Calculated properties

Within SevenNet-l3i5 (machine-learned potential), CsRbGa6 (Cm) (+5.4% shear strain between [010] and [100]) is found to have a strain energy Es of 1.940 meV/atom and a shear stress component of 0.441 GPa. GeGa2Te4 (R-3m) (at 4.5 GPa) was studied in r²SCAN+D3(BJ), where its computed energy band gap equals 0.00 eV. A two-dimensional (2D) nanosheet of Ge was studied in revPBE+D3(BJ), where its computed energy band gap equals 0.00 eV. Within PET-OMAD-S (machine-learned potential), A15 Nb3Pt (Pm-3n) (+1.5% biaxial strain in the (111) plane) is found to have an atomic volume of 17.1 Å3/atom. Experimentally, unstrained Nb3Pt (Pm-3n) has a volume of 17.13 Å³/atom (diffraction). HgCdZn2O4 (P3m1) was studied in PBEsol, where its computed energy band gap equals 0.00 eV. Within PBE+D3(BJ), SnGeSSe3 (P3m1) (ε_biax = -2.4% in the (0001) plane) is found to have an atomic volume of 22.7 Å3/atom. Within PBE, TiNF (F-43m) is found to have an orientationally averaged electronic relative permittivity εr,∞ of 10.44, a directionally averaged long-wavelength refractive index of 3.231 and an extraordinary minus ordinary refractive index of 0.000. MgCdTe2 (R3m) was studied in PBEsol, where its lowest ω_opt(Γ) (< 0 if imaginary) equals 31.90 cm⁻¹.